DFT results

Formula  Space group  System  Method  Remark  Result  experimental value
CaYAl$_{8}$  No. 65  +2.4% strain along [010], no Poisson relaxation  DFT (LDA)  -  density of states within about 0.2 eV of the Fermi level 0.466 states/eV per atom; energy relative to the unstrained cell 4.098 meV/atom; uniaxial stress, positive in tension 2.905 GPa  -
spinel Si$_{3}$N$_{4}$  -  -  MS2  -  formation energy -1.07 eV per atom  formation enthalpy -776 kJ/mol (powder, oxide melt drop solution calorimetry)
YInAl$_{2}$N$_{4}$  No. 10  -  DFT (PBEsol)  -  volume 10.8 Å³ per atom  -
AlLuO$_{3}$  No. 156  -  MS2  doubtful: it includes the strain energy of another functional's geometry  formation energy -3.05 eV per atom  -
GeBiSbTe4  -  sheet, +3% uniaxial strain along a shortest lattice vector, other dimensions held  HSE06@PBE  -  calculated smallest direct gap 0.823 eV  -
BaGeAs$_{2}$  No. 156  -  PBE+D3(BJ)  -  volume 33.1 Å³ per atom  -
fluorite-type PtGa$_{2}$  No. 225  -  DFT (PBEsol)  -  volume 17.5 Å³ per atom  volume 17.21 Å³/atom (diffraction)
IrCuAs$_{2}$I$_{2}$  No. 14  at 4 GPa  PBE+D3(BJ)  -  longest distance from Ir to its first shell of neighbours 2.580 Å; change in volume -4.867 %  -
cubic BAs  F-43m  -  DFT (LDA)  -  calculated smallest direct gap 3.292 eV  smallest direct gap 4.12 eV (zinc blende, 300 K, spectroscopic ellipsometry)
CuSn$_{4}$  No. 68  under biaxial strain of +1.5% in the (010) plane  DFT (r2SCAN)  doubtful  density of states within about 0.2 eV of the Fermi level 0.422 states/eV per atom; energy relative to the unstrained cell 4.662 meV/atom  -
Ga7AlP6Sb2  Pm  -  WC  doubtful: it includes the strain energy of another functional's geometry  formation energy -0.27 eV per atom  -
MnS2  Fd-3m  -  DFT (r2SCAN)  -  magnetic moment 1.00 μB per atom  -
rock salt SnSb  No. 225  -  MS2  -  volume 28.0 Å³ per atom  volume 28.79 Å³/atom (diffraction)
LaTi$_{2}$TaO$_{8}$  No. 119  -  MACE-MPA-0 (machine-learned potential)  -  bulk modulus 173 GPa  -
In$_{2}$Ge$_{2}$O$_{7}$  No. 227  -  DFT (PBE)  -  volume 11.0 Å³ per atom  In2Ge2O7 (C2/m): volume 12.54 Å³/atom (diffraction)
SiGe  P63/mmc  -  MACE-MPA-0 (machine-learned potential)  -  bulk modulus 77 GPa  -
Y$_{2}$GaPb$_{2}$As  No. 38  -  DFT (PBE)  -  volume 25.8 Å³ per atom  -
VNiCu  No. 44  -3% strain applied along the [001] axis  DFT (PBEsol)  -  mean Fermi velocity 3.665 10⁵ m/s; energy relative to the unstrained cell 9.787 meV/atom; uniaxial stress, positive in tension -9.504 GPa  -
Cd$_{2}$HgTe$_{3}$  No. 156  -  DFT (PBE)  -  elastic constant C44 9.70 GPa; Poisson's ratio (Hill average) 0.347; longitudinal speed of sound in a polycrystal 2.850 km/s; transverse speed of sound in a polycrystal 1.380 km/s; elastic Debye temperature 139.7 K  -
RuAs$_{4}$  No. 14  -  DFT (LDA)  -  calculated band gap 0.00 eV  -
CuBiSbCl  P3m1  -  hybrid DFT (HSE06)  -  calculated smallest direct gap 1.432 eV  -
Ga$_{5}$As$_{2}$Sb$_{3}$  No. 160  +1.5% strain applied along the [0001] axis  DFT (PBE)  -  lattice constant a 4.261 Å; lattice constant c 52.98 Å; density 5.166 g/cm³; mean distance to the nearest neighbour 2.588 Å; shortest distance from As to its first shell of neighbours 2.503 Å; longest distance from As to its first shell of neighbours 2.579 Å  -
SnSiO$_{4}$  No. 4  at 4.5 GPa  DFT (PBE)  -  volume 13.3 Å³ per atom  -
Nb3MoS7Se  P3m1  +1.5% biaxial strain in the (0001) plane  GFN1-xTB (tight binding)  -  density of states within about 0.4 eV of the Fermi level 0.748 states/eV per atom; energy relative to the unstrained cell 3.740 meV/atom; mean in-plane stress, positive in tension 2.094 GPa  -
KInP2S7  C2  -2.25% biaxial strain in the (001) plane  DFT (PBEsol)  -  volume 24.5 Å³ per atom  unstrained KInP2S7 (C2): volume 24.74 Å³/atom (diffraction)
monoclinic MoRuPt4Si6  #6  +2.25% shear strain between [010] and [001]  DFT (PBEsol)  -  calculated band gap 0.00 eV  -
AuCuHgI$_{4}$  No. 16  -  DFT (PBEsol)  -  hole mass (harmonic mean over directions) 0.372 m_e  -
Ga$_{2}$InP$_{2}$As  No. 44  -2.4% strain along [100], no Poisson relaxation  DFT (PBEsol)  -  mean distance to the nearest neighbour 2.392 Å; shortest distance from In to its first shell of neighbours 2.533 Å; longest distance from In to its first shell of neighbours 2.567 Å  -
Ti$_{2}$SiN$_{4}$  No. 9  -  DFT (PBEsol)  -  volume 10.9 Å³ per atom  -
NbPt$_{3}$S$_{4}$Se$_{4}$  No. 10  -  DFT (PBE)  doubtful: it includes the strain energy of another functional's geometry  formation energy -0.43 eV per atom  -
LuCuNBr  No. 156  lattice parameters set to LuCuNI values  PET-OMat-S (machine-learned potential)  -  lowest optical phonon at the zone centre (negative if imaginary) -61.02 cm⁻¹  -
Ca$_{2}$VN$_{3}$  No. 15  at 4 GPa  DFT (PBEsol)  -  volume 13.2 Å³ per atom  Ca2VN3 (C2/c) at ambient pressure: volume 14.09 Å³/atom (293 K, diffraction)